Computed values

zabuyelite (Li2CO3) (C2/c), (001) surface, 5.6 Å film
functional: PBE0@PBE
computed bandgap: 7.44 eV
expt.: bulk Li2CO3 (C2/c): optical gap 7.5 eV (roughly, between 7.1 and 7.6 eV by the onset's assumed shape, at 295 K, by reflection electron energy loss spectroscopy)

CdZnSe2 (P3m1), (11-20) surface, 4.1 Å film
functional: DFT (LDA)
ionization potential: 6.05 eV

CsAl₃ intermetallic (F222, no. 22), cadmium on the aluminum site (4-fold site), 1 in 18
functional: DFT-PBE
computed E_LUMO − E_HOMO: 0.000 eV

Al₂NP (P3m1, no. 156), (112̄0) face, 8.7 Å film
functional: DFT-PBEsol
remark: doubtful: it includes the strain energy of another functional's geometry
surface energy per unit area: 0.42 J/m^2

lanthanum yttrium oxide La₅YO₉ (P3m1, no. 156), zirconium on the lanthanum site (site 4 of 5), 1 in 15
functional: DFT-PBE
cell length a: 3.883 angstrom
cell parameter along the c axis: 18.30 angstrom
mean dopant-site bond length (CN = 4): 2.092 angstrom
relative variation of the volume per atom: -1.646 %

TiW₂CN₂ (P6̄m2, no. 187), neutral tungsten antisite on the titanium site, 24-atom cell
functional: DFT-PBE
electronic density of states near the Fermi level (within about 0.4 eV): 0.152 states/eV per atom

Ta₂O₅ (tantala) (Pmmn, no. 59), nitrogen on the oxygen site (site 2 of 3), 5% N
functional: r²SCANh
remark: doubtful
computed widest band gap in the vicinity of the Fermi level: 0.879 eV
expt.: undoped Ta2O5 (phase not stated): band gap 4.0 eV (approximate)

titanium vanadium oxide TiVO₄ (P4̄2₁m, no. 113), (100) face, 9.1 Å film
functional: vdW-DF-cx
remark: doubtful: it includes the strain energy of another functional's geometry
surface energy per unit area: 1.03 J/m^2

FeCl₂ (iron(II) chloride) (P4₂/mnm, no. 136), (100) face, 14.9 Å film
functional: DFT (LDA)
remark: not the ground state
magnetic moment per atom: 1.33 μ_B/atom

Rh2SiGe (Pmc21)
functional: DFT-PBEsol
cell length a: 3.134 angstrom
lattice parameter b: 6.439 angstrom
cell parameter along the c axis: 5.607 angstrom
ρ_calc: 8.998 g/cm³
mean NN distance: 2.423 angstrom
minimum nearest-neighbour distance: 2.398 angstrom

ScAgCdAl (F-43m)
functional: DFT-PBEsol
atomic volume: 18.3 Å3/atom

ordered Sn₀.₅Ge₀.₅ (P3m1, no. 156)
functional: DFT-PBEsol
cell length a: 4.309 angstrom
cell parameter along the c axis: 14.22 angstrom

Pb2HfTiO6 (Pmm2)
functional: DFT-PBEsol
cell length a: 4.024 angstrom
lattice parameter b: 7.945 angstrom
cell parameter along the c axis: 4.202 angstrom

magnesium hafnium zirconium oxide MgHfZrO₅ (Amm2, no. 38)
functional: MACE-MPA-0 (machine-learned potential)
θ_D from elastic constants: 443.1 K

BaPb₃ intermetallic (R3̄m, no. 166), (0001) face, 14.3 Å film
functional: DFT-PBEsol
mean NN distance: 3.365 angstrom
geometric slab thickness excluding atomic radii: 11.17 angstrom
minimum nearest-neighbour distance: 3.207 angstrom

Cs3Cd2PbF9 (P-3m1)
functional: DFT-PBEsol
direction-averaged hole mass m_h (harmonic mean): 1.067 m₀
formation energy referenced to the Pm3̄m phases of CsPbF₃ and CsCdF₃: -2.497 meV per atom

AlGa3N4 (Cm), (010) surface, 8.0 Å film
functional: HSE06@PBE
computed bandgap: 3.04 eV
expt.: Al0.25Ga0.75N (alloy): optical gap 4.2 eV (film, nanostructure, 10 K, approximate absorption edge, waveguide layer in GaN quantum dot heterostructure, photoluminescence excitation)

Li2AgIn (F-43m), (110) surface, 9.2 Å film
functional: DFT-PBEsol
electronic density of states near the Fermi level (within about 0.2 eV): 0.299 states/eV per atom

ordered In₀.₂₅Ga₀.₅Al₀.₂₅Sb (Cm, no. 8)
functional: PET-OMAD-S (machine-learned potential)
E_f: -0.10 eV per atom

ordered W₀.₅Mo₀.₅O₃ (Pmc2₁, no. 26), two-dimensional structure, 3 layers
functional: RPBE
remark: doubtful
ionization potential: 8.64 eV

ordered Ta₀.₅Nb₀.₅P (Cm, no. 8)
functional: PET-OMat-S (machine-learned potential)
arithmetic mean of the Voigt and Reuss shear moduli: 111.7 GPa
E_Hill: 281.8 GPa
Poisson's ratio from the Hill-averaged bulk and shear moduli: 0.262
polycrystalline longitudinal sound velocity: 6.310 km/s
shear sound speed (polycrystalline): 3.585 km/s
θ_D from elastic constants: 470.5 K

rhombohedral molybdenum disulphide, two-dimensional structure, 3 layers
functional: DFT (LDA)
computed bandgap: 0.89 eV

rock-salt LuS (Fm-3m), (001) surface, 21.2 Å film
functional: SevenNet-l3i5 (machine-learned potential)
surface energy per unit area: 0.52 J/m^2

anatase HfO2 (I41/amd), (001) surface, 13.2 Å film
functional: DFT-PBE
computed E_g^dir: 3.606 eV
expt.: bulk HfO2 (monoclinic, P21/c): smallest direct gap 5.61 eV (powder, 300 K, diffuse reflectance)

mercury indium aluminum oxide HgInAlO₄ (R3m, no. 160)
functional: DFT-PBE
second-order elastic constant C33: 275.8 GPa
second-order elastic constant C44: 5.83 GPa

B₆P (boron subphosphide) (R3̄m, no. 166), lead on the phosphorus site, 1 in 4
functional: WC
computed widest band gap in the vicinity of the Fermi level: 1.582 eV
computed E_LUMO − E_HOMO: 0.000 eV
expt.: undoped B6P (boron carbide type, R-3m): band gap 3.3 eV (300 K, indirect, E perpendicular to c, optical absorption)

Au₂AgPd intermetallic (P6̄m2, no. 187), (112̄0) face, 8.7 Å film
functional: DFT-PBE
electronic density of states near the Fermi level (within about 0.2 eV): 0.526 states/eV per atom

NaH (sodium hydride) (Fm3̄m, no. 225), (110) face, 5.1 Å film
functional: revPBE+D3
remark: doubtful: it includes the strain energy of another functional's geometry
surface energy per unit area: 0.77 J/m^2

PbMgSeTe (R3m)
functional: PET-MAD-S 1.6 (machine-learned potential)
atomic volume: 27.8 Å3/atom

ordered In₀.₈Al₀.₂As (I4̄m2, no. 119)
functional: DFT-PBEsol
E_f: -0.23 eV per atom

AlAs (aluminum arsenide), (110) face, 4.1 Å film
functional: DFT (r2SCAN)
ionization potential: 5.95 eV
expt.: AlAs (F-43m): ionisation energy 6 eV

ordered In₀.₅Al₀.₅P₀.₅As₀.₅ (R3m, no. 160), (112̄0) face, 10.1 Å film
functional: DFT-PBE
ionization potential: 5.07 eV